* niobium nitride (NbN) [Fm3̄m]: DFT-PBE ΔEf -0.99 eV per atom [measured: NbN (hexagonal): formation enthalpy -56.8 kcal/mol]
* Li2MnF4 [Cmmm], +2% biaxial strain in the (001) plane: MACE-MPA-0 (machine-learned potential) energy difference ΔE with respect to the unstrained lattice 3.063 meV/atom, average in-plane stress (tensile positive) 2.003 GPa
* 2H-silver gallium oxide [P6₃/mmc]: PET-OMAD-S (machine-learned potential) elastic constant C44 13.88 GPa, Voigt-Reuss-Hill Poisson ratio ν_VRH 0.360
* BeZnSe2 [P3m1], +1.5% shear strain between [1-100] and [0001]: DFT-PBEsol mean NN distance 2.282 Å, shortest Zn–X distance (X in the first shell) 2.392 Å, maximum first-shell bond length around zinc 2.426 Å
* Al₃La₃N₂O₆ [Cm], +1.2% uniaxial strain along [001]: DFT-PBEsol maximum first-shell bond length around aluminum 1.923 Å, strain averaged over the two transverse directions -0.348 %
* Ca₂CdSnF₈ (calcium cadmium tin fluoride) [P4mm], on the lattice of Ca2PbSnF8: DFT (LDA) calculated smallest direct gap 3.105 eV
* MoRu3 [Imm2], +1.5% uniaxial strain along [001], other dimensions held: DFT-PBEsol mean NN distance 2.652 Å, shortest Ru–X distance (X in the first shell) 2.649 Å, maximum first-shell bond length around ruthenium 2.761 Å
* titanium dioxide-II [Pbcn], +2% uniaxial strain along [010], other dimensions held: DFT-PBEsol (remark: doubtful) electron band mass 1.93 m0 [measured: unstrained TiO2 (anatase, I41/amd): electron mass 1 m_e (approximate)]
* TiHfSO [P3m1]: DFT-PBE calculated Eg 0.00 eV
* Ho₃ScN₄ (holmium scandium nitride) [Pm3̄m]: DFT-PBEsol (remark: not the ground state) density ρ 9.363 g/cc, mean NN distance 2.364 Å, a-axis lattice constant 4.728 Å, avg. NN distance at the Sc site (6 neighbors) 2.364 Å
* Ba₂ZrSnO₆ (barium zirconium tin oxide) [P4/mmm]: DFT-PBEsol electron band mass 0.40 m0
* InPb₂PO₆ [Pmm2]: DFT-PBE (remark: doubtful: it includes the strain energy of another functional's geometry) ΔEf -1.44 eV per atom
* cubic perovskite CsCdBr3 [Pm-3m]: hybrid DFT (HSE06) calculated Eg 1.91 eV [measured: CsCdBr3 (P63/mmc): optical gap 4.1 eV (experimental value quoted from earlier work)]
* TiZrPbCaO₆ [Pm]: DFT-PBEsol a-axis lattice constant 4.305 Å, lattice constant b 3.929 Å, c lattice constant 7.871 Å, density ρ 6.017 g/cc, mean NN distance 2.012 Å
* Zn₅SSe₂Te₂ [Imm2], -1.6% uniaxial strain along [100]: DFT (r2SCAN) calculated Eg 1.47 eV
* SnSi3 [P3m1]: DFT-PBEsol atomic volume 23.3 Å3/atom
* intermetallic Au₃Ag₂In₂Bi₃ [C2/m], +1.5% shear strain between [100] and [010]: DFT-PBEsol (remark: doubtful: the k-mesh, or the interpolation on it, may be too coarse) near-Fermi-level density of states (DOS, window half-width ≈ 0.2 eV) 0.426 states/eV per atom
* MoRuSi (molybdenum ruthenium silicide) [F4̄3m]: DFT-PBEsol density ρ 7.854 g/cc, mean NN distance 2.491 Å, a-axis lattice constant 5.753 Å, avg. NN distance at the Mo site (4 neighbors) 2.491 Å
* 1T-MnLi₂O₂, +0.5% uniaxial strain along [0001]: SevenNet-l3i5 (machine-learned potential) lowest optical-branch frequency at the BZ center (negative for an imaginary mode) 191.7 1/cm
* Mo₂W₂S₅Se₃ [P3m1], +3.6% biaxial strain in the (0001) plane: GFN1-xTB (tight binding) (remark: doubtful: it relaxed to a cell whose proportions differ from the given one's by over 8%) energy difference ΔE with respect to the unstrained lattice 27.23 meV/atom, average in-plane stress (tensile positive) 6.352 GPa
* L12 PtFe3 [Pm-3m]: PW91 near-Fermi-level density of states (DOS, window half-width ≈ 0.2 eV) 1.058 states/eV per atom, spin polarization near the Fermi level -57.26 %, largest local spin magnetic moment μ_spin 2.755 μB [measured: ordered moment 2.7 μB (Cu3Au type, for Fe, 4.2 K, atomically ordered)]
* Sc₄C₃ (scandium carbide) [R3̄m]: PET-OMat-S (machine-learned potential) (remark: without LO-TO splitting) highest optical phonon frequency at Γ 585 1/cm
* InGaSb₂ (indium gallium antimonide) [Ima2]: PET-MAD-S 1.6 (machine-learned potential) ΔEf -0.22 eV per atom
* Ru₃PtTiSi₅ (ruthenium platinum titanium silicide) [P4mm], on the lattice of Ru3PtNiSi5: optB86b-vdW calculated Eg 0.00 eV